CaPb3Te4 [Cmmm] | HSE06 hybrid DFT | K_HSE06: 41 GPa | elastic shear modulus μ at the HSE06 level: 25 GPa | E (HSE06): 62 GPa
triclinic yttrium zirconium oxide Y₄Zr₃O₁₂ [P1̄] | HSE06 hybrid DFT | K_HSE06: 170 GPa | elastic shear modulus μ at the HSE06 level: 84 GPa | E (HSE06): 216 GPa
monoclinic strontium gold oxide SrAuO₂ [C2/m] | HSE06 hybrid DFT | K_HSE06: 88.8 GPa | elastic shear modulus μ at the HSE06 level: 36 GPa | E (HSE06): 96 GPa
orthorhombic nickelous sulfate [Cmcm] | HSE06 hybrid DFT | K_HSE06: 87 GPa | elastic shear modulus μ at the HSE06 level: 56 GPa | E (HSE06): 137 GPa
monoclinic SrZrGeO₅ [C2/c] | HSE06 hybrid DFT | K_HSE06: 107 GPa | elastic shear modulus μ at the HSE06 level: 53 GPa | E (HSE06): 136 GPa
tetragonal Ba₃In₂O₅Cl₂ [I4/mmm] | HSE06 hybrid DFT | K_HSE06: 65.3 GPa | elastic shear modulus μ at the HSE06 level: 34 GPa | E (HSE06): 87 GPa
rhombohedral yttrium indium telluride YInTe₂ [R3̄m] | HSE06 hybrid DFT | K_HSE06: 31 GPa | elastic shear modulus μ at the HSE06 level: 20 GPa | E (HSE06): 49 GPa
tetragonal Cu₂BeGeTe₄ [I4̄] | HSE06+D3 | K_HSE06: 63 GPa | elastic shear modulus μ at the HSE06 level: 32 GPa | E (HSE06): 82 GPa | mean sound velocity vm: 2.548 km/s | minimum shear modulus: 20.3 GPa
cubic spinel zinc gallium oxide | HSE06 hybrid DFT | K_HSE06: 196 GPa | elastic shear modulus μ at the HSE06 level: 89 GPa | E (HSE06): 232 GPa [measured: bulk modulus 233 GPa (spinel), Young's modulus 227 GPa (polycrystal)]